Task: estimate the DFT-r2SCAN result for Au substituting for Mg in MgZnSi2P4 (I-4) (1 in 5).
Answer: total spin moment per cell 0.926 μB and highest spin magnetic moment among all atomic sites 0.148 μB

Task: estimate the DFT-PBEsol result for Se substituting for O (3-fold site) in MgNi4O8 (R-3m) (1 in 16) (remark: not the ground state).
Answer: substitutional energy 1.35 eV

Task: estimate the TM result for Nb-site Pd in strontium aluminum niobate (Fm3̄m, cubic) (1 of 4 replaced) (remark: doubtful: it includes the strain energy of another functional's geometry).
Answer: substitutional energy 9.91 eV

Q: What does HISS+SOC give for a (001)-oriented surface of orthorhombic caesium permanganate (Pnma, orthorhombic) (4.0 Å thick film)?
A: The computed band gap is 4.28 eV.

Q: What does DFT (LDA) give for the neutral C interstitial in NiAu₃ (P4/mmm, tetragonal) (supercell size: 32 atoms) (remark: doubtful: the average over energy may be far from the value at the Fermi level itself, and can even change the other way)?
A: The average DOS within approximately ±0.4 eV of the Fermi level is 0.591 states/eV per atom.

Q: What does DFT-r2SCAN give for Rh substituting for Mo in scheelite-type SrMoO4 (I41/a) (12.5% Rh)?
A: The total spin moment per cell is 1 μB and the highest spin magnetic moment among all atomic sites is 0.382 μB.

Q: What does BEEF-vdW give for a (100)-oriented surface of La₂ScGe₂ (P4/mbm, tetragonal) (14.9 Å thick film)?
A: The computed band gap is 0.00 eV.

Q: What does optB88-vdW give for a (112̄0)-oriented surface of BaTlAs (P3m1, trigonal) (6.9 Å thick film)?
A: The E_vac − E_CBM is 2.87 eV.

Task: estimate the DFT-r2SCAN result for dimolybdenum phosphide (I4/mcm, tetragonal).
Answer: average DOS within approximately ±0.4 eV of the Fermi level 0.693 states/eV per atom

Q: What does DFT-r2SCAN give for Sc-site Zr in MgSc₂Co (P4/mmm, tetragonal) (1 of 16 replaced) (remark: doubtful: the average over energy may be far from the value at the Fermi level itself, and can even change the other way)?
A: The average DOS within approximately ±0.4 eV of the Fermi level is 0.475 states/eV per atom and the spin polarization P close to the Fermi level is 31.87 %.

Task: estimate the AM05 result for neutral interstitial Zn in Ca₃Zn (Cmcm, orthorhombic) (supercell size: 24 atoms).
Answer: average DOS within approximately ±0.4 eV of the Fermi level 1.022 states/eV per atom

Task: estimate the DFT-PBEsol result for Y-site Hf in YCuSe₂ (P2₁/c, monoclinic) (1 of 8 replaced).
Answer: substitutional energy 2.50 eV

Task: estimate the DFT-HSE06 result for a (010)-oriented surface of V₃Mo (Immm, orthorhombic) (12.8 Å thick film).
Answer: vacuum work function 4.88 eV

Task: estimate the DFT-PBEsol result for a (110)-oriented surface of LiBi (P4/mmm, tetragonal) (11.8 Å thick film).
Answer: computed band gap 0.00 eV
When bulk LiBi (P4/mmm) is measured, the band gap is 0 eV (a metal, no gap).

Q: What does r2SCAN+rVV10 give for C14 Laves phase TaCo₂?
A: The average DOS within approximately ±0.4 eV of the Fermi level is 1.236 states/eV per atom, the spin polarization P close to the Fermi level is -15.77 % and the highest spin magnetic moment among all atomic sites is 1.665 μB.

Q: What does optB86b-vdW give for Ga-site Si (site 1 of 4) in ordered MgGa₄.₅Al₀.₅ (P4/mmm, tetragonal) (1 of 18 replaced)?
A: The average DOS within approximately ±0.4 eV of the Fermi level is 0.386 states/eV per atom.

Q: What does DFT (LDA) give for Rb2NaLiCu2As2 (Pm)?
A: The volume is 24.3 Å3/atom.

Task: estimate the DFT-HSE06 result for a neutral Te monovacancy in Sc₅GaTe₄ (I4/m, tetragonal) (supercell size: 30 atoms).
Answer: average DOS within approximately ±0.4 eV of the Fermi level 0.423 states/eV per atom

Q: What does DFT (LDA) give for a neutral Ge monovacancy (next to 4 Ge) in ordered Ge₀.₆Si₀.₄ (I4₁/amd, tetragonal) (supercell size: 30 atoms)?
A: The computed highest occupied to lowest unoccupied eigenvalue gap is 0.000 eV.

Task: estimate the BEEF-vdW result for Cu5Ge (R32).
Answer: average DOS within approximately ±0.4 eV of the Fermi level 0.280 states/eV per atom

Task: estimate the DFT (LDA) result for a neutral B monovacancy (4-fold site) in IrB₃ (P6₃/mmc, hexagonal) (32-atom host supercell, Ir-rich regime) (remark: doubtful: it includes the strain energy of another functional's geometry).
Answer: formation energy 0.81 eV

Q: What does DFT-PBEsol give for Mg4Au2In (R-3m)?
A: The average DOS within approximately ±0.4 eV of the Fermi level is 0.326 states/eV per atom.

Task: estimate the PBEsol+DMFT result for CrMoF6 (R-3).
Answer: largest long-lived d-shell local moment in the paramagnetic state 2.938 μB and maximum equal-time d-shell moment 3.010 μB

Task: estimate the HSE12s result for a (100)-cut slab of Zn₂Ge₃O₈ (~10 Å thick, indexed on the ordered crystal's axes, outermost Zn replaced by Cu).
Answer: highest spin magnetic moment among all atomic sites 0.831 μB